DFT results

- orthorhombic Fe-Pt-Co-Ni compound Fe2Pt3CoNi2 (space group Pmm2): SevenNet-0 (machine-learned potential) energy of formation -0.1 eV/atom
- Fe2SbBr (space group R-3m): PET-OMat-S (machine-learned potential) energy of formation 0.4 eV/atom
- cubic mercury aluminum sulfide (HgAl2S4) (space group Fd-3m): hybrid DFT (HSE06) calculated band gap 2.4 eV
- orthorhombic PtNiGeSi (space group Pmn2_1): DFT (r2SCAN) density of states at the Fermi level 0.285 states/eV per atom
- tetragonal HfSnGe2O8 (space group I-4), uniaxial strain ε = +1.6% along [001]: PW91 mean electron mass 0.29 m_e
- ScAlO3 (space group R3c), +3.6% uniaxial strain along [11-20], other dimensions held: rigid-ion Morse (force field) energy relative to the unstrained cell 15.46 meV/atom, uniaxial stress, positive in tension 13.22 GPa
- tetragonal Ru6GeSi (space group P4/mmm): PET-OMat-S (machine-learned potential) bulk modulus 240 GPa
- monoclinic Mo3CrCN3 (space group Pm), under 3 GPa: DFT-PBE calculated band gap 0.0 eV
- trigonal In2GaP2Sb (space group P3m1): RPBE (remark: doubtful: it includes the strain energy of another functional's geometry) energy of formation -0.1 eV/atom
- α-gallium(III) oxide: DFT-PBEsol (remark: without LO-TO splitting) top optical phonon 669 cm-1; vs measured: Ga2O3 (corundum, R-3c): highest zone-centre phonon 686.7 cm⁻¹ (film, Raman scattering)
- orthorhombic cesium niobium tungsten oxide (CsNbWO6) (space group Imma), (100) biaxial strain, ε = +4.5%: DFT-PBEsol lattice constant a 7.189 Å, lattice constant b 7.708 Å, lattice constant c 10.88 Å, density 5.568 g/cm³, mean distance to the nearest neighbour 2.108 Å, shortest distance from Cs to its first shell of neighbours 3.375 Å
- Cd3SeTe2 (space group Imm2), -0.75% biaxial strain in the (010) plane: r²SCAN+rVV10 volume 32 Å³/atom